the indium telluride In2Te5 in No. 36 was studied in PBE+D3, where its theoretical band gap equals 0.6 eV.
Within rSCAN, neutral antisite Si on the N sublattice in willemite-II Si3N4 (28 atoms/cell) is found to have a net magnetic moment of the simulation cell (spin only) of 1 Bohr magnetons and a highest spin magnetic moment among all atomic sites of 0.253 Bohr magnetons.
HfSi in P63/mmc was studied in PBE, where its E_form equals -0.4 eV per atom. Experiment gives HfSi (Pnma) a formation enthalpy of -142 kJ/mol (298 K).
Within PET-OMat-S+D3(BJ) (machine-learned potential), a Be3ZnS2Te2(11-20) slab in No. 160 (9.6 Å thick film) is found to have a surface energy of 0.6 J/m².
Within PBEsol, a (0001)-oriented surface of Co-Ni compound Co2Ni in No. 164 (12.0 Å thick film) is found to have a N(E) within ~0.2 eV of EF of 1.194 states/eV per atom, a spin polarization P close to the Fermi level of -73.64 % and a highest spin magnetic moment among all atomic sites of 1.751 Bohr magnetons.
Na3CoF6 in Fm-3m was studied in PBEsol, where its volume per atom equals 13 Å³ per atom.
Within PBEsol, a (0001)-oriented film of Fe (about 10 Å thick, with nickel in place of the outermost iron) (remark: doubtful) is found to have a mean distance to the closest neighbouring atom of 2.403 angstrom, a geometric thickness (center to center of the outermost atoms) of 7.828 angstrom and a nearest-neighbour separation between a substitutional atom and the host film of 2.426 angstrom.
an ordered GaAs0.8Sb0.2(100) slab in No. 44 (8.1 Å thick film) was studied in PBE (remark: doubtful: it includes the strain energy of another functional's geometry), where its surface energy equals 0.5 J/m².
Within r2SCAN, a Pb3SSe2(001) slab in No. 71 (19.2 Å thick film) is found to have a surface energy of 0.4 J/m².
An In atom occupying a Ti lattice site in titanium ruthenium oxide TiRuO4 in No. 65 (1 out of 4) was studied in PBE (remark: doubtful), where its N(E) within ~0.4 eV of EF equals 0.487 states/eV per atom, its spin polarization P close to the Fermi level equals -6.61 %, its net magnetic moment of the simulation cell (spin only) equals 0.336 Bohr magnetons and its highest spin magnetic moment among all atomic sites equals 0.823 Bohr magnetons.
Within revPBE, a (100)-oriented surface of Pt-Cu-Al compound PtCuAl4 in No. 97 (9.1 Å thick film) is found to have a work function Φ of 3.9 eV.
ordered Si0.5Sn0.375Ge0.125 in No. 221 was studied in PBE, where its theoretical band gap equals 0.0 eV.
A W atom occupying a Hf lattice site in ordered Hf0.25Ti0.75Si in No. 6 (1 out of 4) was studied in PET-OMat-S (machine-learned potential), where its substitution energy equals 1.6 eV.
Neutral antisite In on the As sublattice (site 1 of 3) in In2Al3P2As3 in No. 160 (30 atoms/cell) was studied in PBEsol, where its avg. 1NN radial relaxation around the defect (+ outward, − inward) equals 0.100 angstrom and its maximum host-atom displacement equals 0.353 angstrom.
Within r2SCAN, a neutral Sb vacancy in pyrite-type PtSb2 in Pa-3 (24-atom cell) is found to have an avg. 1NN radial relaxation around the defect (+ outward, − inward) of -0.022 angstrom and a maximum host-atom displacement of 0.289 angstrom.
A (100)-oriented film of gallium aluminum arsenide GaAl2As3 (slab thickness ca. 10 Å, Miller indices {110} in the underlying cubic lattice, Sb substitution at the outermost As positions) was studied in HSE06@PBE (remark: doubtful), where its theoretical min. direct gap equals 1.680 eV.
Within PBEsol, an ordered Mg0.75Zn0.25O(11-20) slab in No. 166 (6.0 Å thick film) is found to have a conduction band minimum below the vacuum level of 3.3 eV.
Within PET-MAD-S 1.6 (machine-learned potential), In2PBi in No. 160 is found to have an E_form of -0.1 eV per atom.
Within revTPSS, an ordered AlP0.5As0.5(11-20) slab in No. 160 (9.9 Å thick film) is found to have an E_vac − E_VBM of 5.6 eV.
Within SevenNet-l3i5 (machine-learned potential), Ti2MnCo in P4/mmm is found to have a G_Hill of 53.08 GPa, an E_VRH of 146.7 GPa, an elastic stiffness constant C11 of 276.9 GPa, an elastic stiffness constant C12 of 169.3 GPa, an elastic stiffness constant C13 of 168.9 GPa and an elastic stiffness constant C33 of 297.5 GPa.
An atomically thin sheet of BiSb3Se4Te2 in No. 6 (layer count 1) was studied in SCAN, where its electron band mass equals 0.11 mₑ.
An atomically thin sheet of In3GaSeS3 was studied in HSE06, where its theoretical band gap equals 2.8 eV.
Within vdW-DF, a P atom occupying a S lattice site (site 1 of 2) in 4H-SnS2 (1 out of 16) is found to have a theoretical maximum bandgap in the neighbourhood of the Fermi energy of 0.388 eV and a theoretical HOMO-LUMO gap of 0.000 eV. In the lab, undoped SnS2 (4-layer polytype, P63mc) shows a band gap of 2.22 eV (optical absorption).
A (100)-oriented surface of Ag-In compound AgIn in No. 12 (12.2 Å thick film) was studied in PBE (remark: doubtful), where its N(E) within ~0.2 eV of EF equals 0.323 states/eV per atom.
Within HSE06, the (10-10) surface of HgS in P63mc (10.8 Å film) is found to have a theoretical band gap of 0.8 eV. Experiment gives bulk HgS (α (cinnabar, hexagonal), P3121) a band gap of 2.0 eV.
Within PBE+D3(BJ), the (100) surface of alpha-CdSO4 in Pmn21 (9.9 Å film) is found to have an E_vac − E_VBM of 7.3 eV.
A sheet of beta-GaS in P63/mmc (1 layer) was studied in HSE06@PBE, where its theoretical band gap equals 3.3 eV. As measured, GaS (hexagonal layered, P63/mmc) has an optical gap of 3.02 eV (few layers, film, 2 layers, UV-visible absorption spectroscopy).
Within optB86b-vdW, an atomically thin sheet of WSSe in No. 160 (2-layer-thick film) (remark: doubtful) is found to have an E_vac − E_VBM of 5.8 eV.
Within SevenNet-l3i5+D3(BJ) (machine-learned potential), ZnI2O6 in P3 is found to have a bulk modulus B of 39 GPa. In experiments on ZnI2O6 (P21), the bulk modulus is 21.6 GPa (powder, high-pressure X-ray diffraction).
Cd3Se2Te in No. 36 was studied in PBEsol, where its volume per atom equals 30 Å³ per atom.
An atomically thin sheet of hafnium telluride HfTe2 was studied in HSE06, where its theoretical HOMO-LUMO gap equals 0.000 eV.
ordered GaTe0.5Se0.5 in No. 156 was studied in MACE-MPA-0+D3(BJ) (machine-learned potential), where its elastic stiffness constant C44 equals 13.95 GPa.